Calculated properties

CdZnSSe (P3m1, No. 156), (11-20) in-plane biaxial strain of +3%
functional: DFT-LDA
mean atomic volume: 24 A^3/atom

Sc2YLuO6 (P3m1)
functional: GGA-PBEsol
mean atomic volume: 12 A^3/atom

TiSn3Se8 (C2/m)
functional: r2SCAN+D3(BJ)
mean atomic volume: 25 A^3/atom

6H-SiC (P63mc)
functional: MEAM (force field)
mean atomic volume: 10 A^3/atom
experimental value: volume = 10.36 Å³/atom (6-layer polytype, diffraction)

MoNi2Al (Fm-3m)
functional: r2SCAN meta-GGA
mean atomic volume: 13 A^3/atom

VTiCN (R3m)
functional: GFN1-xTB (tight binding)
mean atomic volume: 9 A^3/atom

HgZn3S4 (Pm, No. 6), (010) in-plane biaxial strain of +2%
functional: PET-OMAD-S (machine-learned potential)
mean atomic volume: 21 A^3/atom

LaTiTaNbO8 (P2, No. 3)
functional: MACE-MPA-0 (machine-learned potential)
mean atomic volume: 13 A^3/atom

Pt2AuAg (P2/m, No. 10), (001) in-plane biaxial strain of +0.75%
functional: GGA-PBE
mean atomic volume: 17 A^3/atom

Ti4C3N (Pm-3m, No. 221)
functional: MACE-MPA-0 (machine-learned potential)
mean atomic volume: 10 A^3/atom

4H-germanium (P6_3/mmc, No. 194)
functional: GFN1-xTB (tight binding)
mean atomic volume: 24 A^3/atom
experimental value: Ge (Fd-3m): volume = 22.63 Å³/atom (298 K, diffraction)

TiNb3Rh6Al2 (P-3m1, No. 164)
functional: r2SCAN meta-GGA
mean atomic volume: 15 A^3/atom

barium disulfide (Cmmm, No. 65)
functional: r2SCAN+D3(BJ)
mean atomic volume: 29 A^3/atom
experimental value: BaS2 (C2/c): volume = 29.04 Å³/atom (diffraction)

HfWN (P31m, No. 157), (11-20) in-plane biaxial strain of +0.8%
functional: DFT-LDA
mean atomic volume: 13 A^3/atom

MoSSe (P-6m2, No. 187)
functional: PBE+D3(BJ)
mean atomic volume: 18 A^3/atom

Zn2SeTe (R3m, No. 160)
functional: MACE-MPA-0 (machine-learned potential)
mean atomic volume: 27 A^3/atom